Calculated properties

monoclinic Y$_3$In$_2$Al$_2$GaN$_8$ (space group Cm, no. 8), +2.4% strain along [100], no Poisson relaxation
functional: DFT (PBEsol)
mean nearest-neighbour (NN) spacing: 2.176 Å
minimum first-shell coordination distance d$_{min}$ of Al: 2.042 Å
maximum distance from Al to its first-shell neighbors: 2.277 Å

trigonal YbMn$_2$Sb$_2$ (space group P$\bar{3}$m1, no. 164)
functional: DFT (PBE)
remark: doubtful
electronic density of states near the Fermi level (within about 0.2 eV): 0.888 states/eV per atom

ordered In$_{0.5}$Ga$_{0.5}$Te, freestanding sheet
functional: MACE-MPA-0+D3(BJ) (machine-learned potential)
softest optical mode frequency at q = 0 (negative if unstable): 39.14 1/cm

orthorhombic SrCaSn$_2$O$_6$ (space group Pmma, no. 51), Pmma ordered phase, 67% dissimilar pairs
functional: HSE06 hybrid DFT
remark: doubtful: it includes the strain energy of another functional's geometry
relative energy E$_{rel}$ (reference: Imm2 ordering): 4.378 meV/atom

monoclinic ScGa$_3$O$_6$ (space group Cm, no. 8), (001)-plane biaxial strain: +1%
functional: GFN1-xTB (tight binding)
strain-induced change in total energy: 1.579 meV/atom
⟨σ$_∥$⟩ (tension positive): 2.317 GPa

orthorhombic ordered Zn$_{0.8}$Hg$_{0.2}$Te (space group Imm2, no. 44)
functional: DFT (PBE)
ΔH$_f$: -0.4 eV/atom

m-ZrO$_2$
functional: SevenNet-0 (machine-learned potential)
mean atomic volume: 12 A^3/atom
measured: volume 11.70 Å³/atom (diffraction)

BaSrZr2O6 (space group Amm2), -3% biaxial strain in the (100) plane
functional: MACE-MPA-0 (machine-learned potential)
mean atomic volume: 14 A^3/atom

orthorhombic Ru$_5$Pt (space group Pmmn, no. 59), +1.5% (001) biaxial strain, out-of-plane dimension fixed
functional: SCAN
electronic density of states near the Fermi level (within about 0.4 eV): 0.945 states/eV per atom

fluorite PrO$_2$, at a pressure of 8 GPa
functional: r2SCAN meta-GGA
net magnetic moment μ: 0.3 μB/atom

monoclinic Lu$_3$In$_2$N$_5$ (space group C2/m, no. 12)
functional: DFT-LDA
unit cell dimension a: 10.75 Å
cell parameter along the b axis: 3.311 Å
cell length c: 8.050 Å
theoretical density: 10.94 g/cc
mean nearest-neighbour (NN) spacing: 2.304 Å
interaxial angle β in the conventional cell: 119.1 degrees

SiP, freestanding sheet, ε$_{biax}$ = +2% in plane
functional: HSE06@PBE
theoretical lowest direct bandgap: 2.370 eV

trigonal HfSeS (space group P3m1, no. 156)
functional: DFT (PBE)
direction-averaged hole mass m$_h$ (harmonic mean): 0.306 m_e

orthorhombic ordered W$_{0.25}$Mo$_{0.75}$S$_2$ (space group Pmm2, no. 25), (010)-plane biaxial strain: +2%
functional: HSE06@PBE
theoretical bandgap: 1.1 eV

tetragonal ordered Cd$_{0.5}$Zn$_{0.5}$O (space group P$\bar{4}$m2, no. 115), (100)-plane biaxial strain: +0.5%
functional: PBEsol+SOC
mean atomic volume: 14 A^3/atom

TaAs2 (space group I4/mmm), on the lattice of WAs2
functional: PBE+D3(BJ)
electronic density of states near the Fermi level (within about 0.2 eV): 0.688 states/eV per atom

orthorhombic CsSrBr$_3$ (space group Pnma, no. 62)
functional: PET-OMat-S (machine-learned potential)
ΔH$_f$: -2.2 eV/atom

rhombohedral Ni$_4$AuCuSn$_2$ (space group R$\bar{3}$m, no. 166), +4.5% (0001) biaxial strain, out-of-plane dimension fixed
functional: r2SCAN meta-GGA
theoretical bandgap: 0.0 eV

tetragonal ordered Hf$_{0.25}$Zr$_{0.75}$O$_2$ (space group I$\bar{4}$2m, no. 121), +1% uniaxial strain parallel to [110]
functional: PET-OMat-S (machine-learned potential)
mean atomic volume: 12 A^3/atom

Sn2Si3C2Ge3 (space group R3m), -1.2% biaxial strain in the (0001) plane
functional: DFT (PBEsol)
strain component in the direction normal to (0001): 0.686 %

monoclinic ordered Si$_{0.5}$Ge$_{0.5}$ (space group Cc, no. 9)
functional: r2SCAN meta-GGA
remark: doubtful: it includes the strain energy of another functional's geometry
ΔH$_f$: 0.0 eV/atom

trigonal ordered InSe$_{0.75}$S$_{0.25}$ (space group P3m1, no. 156)
functional: PET-MAD-S 1.6+D3(BJ) (machine-learned potential)
elastic stiffness constant C$_{44}$: 9.05 GPa

TaMnFe (space group Amm2), -2% uniaxial strain along [100]
functional: DFT (PBEsol)
unit cell dimension a: 7.672 Å
cell parameter along the b axis: 4.739 Å
cell length c: 8.167 Å
theoretical density: 13.05 g/cc
mean nearest-neighbour (NN) spacing: 2.447 Å
minimum first-shell coordination distance d$_{min}$ of Mn: 2.276 Å

orthorhombic InB$_3$N$_3$Sb (space group Pmm2, no. 25), at a pressure of 8 GPa
functional: PBE+D3(BJ)
remark: doubtful
electronic density of states near the Fermi level (within about 0.2 eV): 0.239 states/eV per atom

rhombohedral HfTa$_4$W$_2$C$_7$ (space group R3m, no. 160), (0001)-plane biaxial strain: -1.5%
functional: DFT (PBEsol)
mean atomic volume: 11 A^3/atom

tetragonal Pb$_2$TiTaO$_6$ (space group P4/mmm, no. 123), -1% uniaxial strain parallel to [100]
functional: DFT (PBE)
remark: doubtful
net magnetic moment μ: 0.1 μB/atom

ferroelectric LiTaO$_3$ (space group R3c, no. 161)
functional: DFT (PBEsol)
ε(0): 40
measured: static permittivity 45 (single crystal)

rocksalt ZrN
functional: r2SCAN meta-GGA
mean atomic volume: 12 A^3/atom
measured: volume 11.99 Å³/atom (diffraction)

β-K2SO4-type Ba$_2$SiO$_4$, at a pressure of 1.5 GPa
functional: HSE06@PBE
theoretical bandgap: 6.7 eV

ZrTi6PtSi8 (space group Pm), at 5 GPa
functional: r2SCAN meta-GGA
electronic density of states near the Fermi level (within about 0.4 eV): 0.464 states/eV per atom

β-MnO$_2$ (space group P4$_2$/mnm, no. 136), (100)-plane biaxial strain: -1.5%
functional: DFT (PBE)
theoretical bandgap: 0.0 eV
measured: unstrained MnO2 (pyrolusite, P42/mnm): band gap 0.25 eV

rutile SnO$_2$
functional: DFT-LDA
ΔH$_f$: -1.9 eV/atom
measured: formation enthalpy -577.6 kJ/mol (298 K)